First-principles data

When WMo3S3Te5 (Pm) (-1.6% biaxial strain in the (001) plane) is calculated with DFT-r2SCAN, the direction-averaged hole mass m_h (harmonic mean) is 1.719 m0. When Sr2FeOsO6 (Fm-3m) (-1.5% biaxial strain in the (111) plane) is calculated with DFT-PBE (remark: doubtful), the strain component in the direction normal to (111) is 1.357 %. When NbReB4 (P-6m2) is calculated with SevenNet-l3i5 (machine-learned potential), the ΔE_f is -0.33 eV/atom. We ran SevenNet-l3i5+D3(BJ) (machine-learned potential) on Bi5SbSe4Te5 (Cm) (-2.4% biaxial strain in the (001) plane) and found that its total energy per atom referenced to zero strain is 6.022 meV per atom and its half-trace of the in-plane stress tensor (compression negative) is -1.327 GPa. We ran MEAM (force field) on Cu3Au-type PdCu3 (-1% biaxial strain in the (111) plane) and found that its average volume per atom is 11.9 Å³ per atom. Experimentally, unstrained PdCu3 (Pm-3m) has a volume of 12.56 Å³/atom (diffraction). When bcc Ag is calculated with DFT-PBE, the average volume per atom is 17.9 Å³ per atom. When Ag (Fm-3m) is measured, the volume is 17.05 Å³/atom (293 K, diffraction). We ran DFT-r2SCAN on MgCuO2 (I4_1/amd) and found that its near-Fermi-level density of states (DOS, window half-width ≈ 0.2 eV) is 0.333 states/eV per atom and its energy relative to the P21/m phase is -27.43 meV per atom. When Sc2InN3 (I4/mmm) (+0.75% uniaxial strain along [110]) is calculated with DFT-r2SCAN, the average Poisson strain is -0.194 %. We ran PBE+U on TiSi3O8 (Cmmm) and found that its computed band gap is 2.29 eV. When anatase TiO2 (+2% uniaxial strain along [110]) is calculated with DFT-PBEsol, the average volume per atom is 11.3 Å³ per atom. Measurements on unstrained TiO2 (I41/amd) find a volume of 11.17 Å³/atom (diffraction). When BAl3Sb2As2 (Amm2) is calculated with r²SCAN+D3(BJ), the average volume per atom is 23.1 Å³ per atom. We ran SevenNet-0 (machine-learned potential) on a 2D slab of ScBiSe2Te (remark: without LO-TO splitting) and found that its highest optical phonon frequency at Γ is 222 cm^-1.